Simulation summary

At the DFT (r2SCAN) level, ordered ZnS$_{0.5}$Se$_{0.5}$ in R3m shows a volume of 21.1 Å³ per atom. At the PET-OMAD-S+D3(BJ) (machine-learned potential) level, MoSSe in P$\bar{6}$m2 (biaxially strained by +2% in the (0001) plane) shows a volume of 17.9 Å³ per atom. According to PBE+D4, cubic strontium difluoride (at a pressure of 8 GPa) has a lowest optical phonon at the zone centre (negative if imaginary) of 259.9 cm⁻¹ and a mean electronic relative permittivity of 2.298. In experiments on SrF2 (fluorite, Fm-3m) at ambient pressure, the electronic permittivity is 2.07. At the WC level, Hf$_2$ZrNb$_3$N$_6$ in P3m1 (biaxially strained by +1% in the (0001) plane) shows a density of states within about 0.4 eV of the Fermi level of 0.381 states/eV per atom. According to DFT (r2SCAN), LiCuAl2 in Fm-3m (on the lattice of LiPdAl2) has a density of states within about 0.2 eV of the Fermi level of 0.213 states/eV per atom and a mean Fermi velocity of 9.241 10⁵ m/s. According to DFT (LDA), Sn2AsBr in Amm2 (remark: doubtful) has a density of states within about 0.2 eV of the Fermi level of 0.195 states/eV per atom. According to PET-OMat-S (machine-learned potential), tungsten diarsenide in C2/m (biaxially strained by -1.6% in the (010) plane) has a volume of 17.1 Å³ per atom. According to PBE+D3(BJ), HfPtS$_2$Se$_2$ in C2/m (remark: doubtful) has a lattice constant a of 12.40 Å. At the DFT (PBEsol) level, bismuth antimonate in P$\bar{4}$m2 (at a pressure of 15 GPa) shows a volume of 11.7 Å³ per atom. When BiSbO4 (C2/c) at ambient pressure is measured, the volume is 12.86 Å³/atom (293 K, diffraction). At the GW (G0W0@LDA) level, 1T-platinum disulphide in P$\bar{3}$m1 (biaxially strained by -2.4% in the (0001) plane) shows a calculated smallest direct gap of 1.306 eV. According to rev-vdW-DF2, ordered Hf$_{0.4}$Zr$_{0.4}$Ti$_{0.2}$N in R$\bar{3}$m (remark: doubtful: it includes the strain energy of another functional's geometry) has a formation energy of -1.94 eV per atom. At the DFT (r2SCAN) level, yttrium orthoniobate in P2/c (remark: doubtful: it includes the strain energy of another functional's geometry) shows a formation energy of -3.52 eV per atom. According to rev-vdW-DF2, VWSe$_4$ in P$\bar{6}$m2 has a volume of 20.3 Å³ per atom. At the DFT (PBEsol) level, ordered Sn$_{0.25}$Si$_{0.75}$O$_2$ in P2/m (biaxially strained by +0.8% in the (001) plane) shows a lattice constant a of 4.344 Å, a lattice constant b of 2.839 Å, a lattice constant c of 8.705 Å, a density of 5.119 g/cm³, a mean distance to the nearest neighbour of 1.813 Å and a shortest distance from Si to its first shell of neighbours of 1.783 Å. According to DFT (PBE), ordered InP$_{0.5}$Sb$_{0.5}$ in R3m (at a pressure of 8 GPa) has a volume of 27.4 Å³ per atom. According to r2SCAN+rVV10, ordered In$_{0.25}$Ga$_{0.75}$Te$_{0.25}$Se$_{0.75}$ in P3m1 (biaxially strained by +1.5% in the (0001) plane) has an energy relative to the unstrained cell of 3.839 meV/atom and a mean in-plane stress, positive in tension of 1.470 GPa.